Calculated properties

intermetallic Sc4ZrHg (P4/mmm) / PET-OMat-S (machine-learned potential) (remark: without LO-TO splitting) / highest-frequency Γ mode without LO–TO splitting: 188 cm^-1
Y2PN2 (I4/mmm) / PBEsol (remark: without LO-TO splitting) / highest-frequency Γ mode without LO–TO splitting: 529 cm^-1
YScGe2O7 (C2) / PBEsol (remark: without LO-TO splitting) / highest-frequency Γ mode without LO–TO splitting: 880 cm^-1
cubic BiAgCs2Br6, biaxial ε_∥ = +1%, (111) plane / PBEsol (remark: without LO-TO splitting) / highest-frequency Γ mode without LO–TO splitting: 172 cm^-1; vs observed: unstrained BiAgCs2Br6 (Fm-3m): highest zone-centre phonon 177.3 cm⁻¹ (single crystal, multi-wavelength Raman spectroscopy)
In2Co2Rh4BC (I4/mmm) / PBEsol (remark: without LO-TO splitting) / highest-frequency Γ mode without LO–TO splitting: 717 cm^-1
ZrIr7 (Fm-3m) / PET-OMat-S (machine-learned potential) (remark: without LO-TO splitting) / highest-frequency Γ mode without LO–TO splitting: 217 cm^-1
hafnium ruthenium chloride HfRuCl6 (P-31m) / rev-vdW-DF2 (remark: without LO-TO splitting) / highest-frequency Γ mode without LO–TO splitting: 331 cm^-1
Sr2Pd4As3Bi (P-4m2) / PET-MAD-S 1.6 (machine-learned potential) (remark: without LO-TO splitting) / highest-frequency Γ mode without LO–TO splitting: 215 cm^-1
intermetallic Zr4PdNi (I422) / PBEsol (remark: without LO-TO splitting) / highest-frequency Γ mode without LO–TO splitting: 240 cm^-1
CoNiAl2 (P4/mmm) / EAM (force field) (remark: without LO-TO splitting) / highest-frequency Γ mode without LO–TO splitting: 292 cm^-1
magnesium zinc oxide MgZn2O3 (P3m1) / PBEsol (remark: without LO-TO splitting) / highest-frequency Γ mode without LO–TO splitting: 609 cm^-1
intermetallic ZrPdAuIn (F-43m) / MACE-MPA-0 (machine-learned potential) (remark: without LO-TO splitting) / highest-frequency Γ mode without LO–TO splitting: 140 cm^-1